formula  symmetry  case  theory  result  observed
Bi₃O₂S₃  I4/mmm  +3% uniaxial strain along [100]  HISS  calculated band gap 0.73 eV  -
Ca₂NbO₆Sc  R3̄  -  HSE06  formation energy -3.23 eV/atom  -
epsilon-titanium monoxide  -  +4.5% biaxial strain in the (0001) plane  GFN1-xTB (tight binding)  volume 10.8 Å³/atom  unstrained TiO (Fm-3m): volume = 9.89 Å³/atom (diffraction)
Ti4AlAsN2  P-6m2  -  GGA-PBEsol  elastic constant C33 316.5 GPa; elastic constant C44 145.1 GPa; Poisson's ratio (Hill average) 0.233; longitudinal speed of sound in a polycrystal 7.829 km/s; transverse speed of sound in a polycrystal 4.619 km/s; elastic Debye temperature 652.4 K  -
ordered In₁.₂₅Ga₀.₂₅Al₀.₅O₃  P1  +3% biaxial strain in the (100) plane  DD-r²SCANH  calculated band gap 4.21 eV  -
AgF₅KORbTi  Imm2  -  HSE06  lowest optical phonon at the zone centre (negative if imaginary) -58.81 cm⁻¹  -
NiPd₄  I4/mmm  +1% uniaxial strain along [110]  MACE-MPA-0 (machine-learned potential)  energy relative to the unstrained cell 0.418 meV/atom; uniaxial stress, positive in tension 0.927 GPa  -
CV₂Zr  Cmcm  -  HSE06  volume 12.7 Å³/atom  -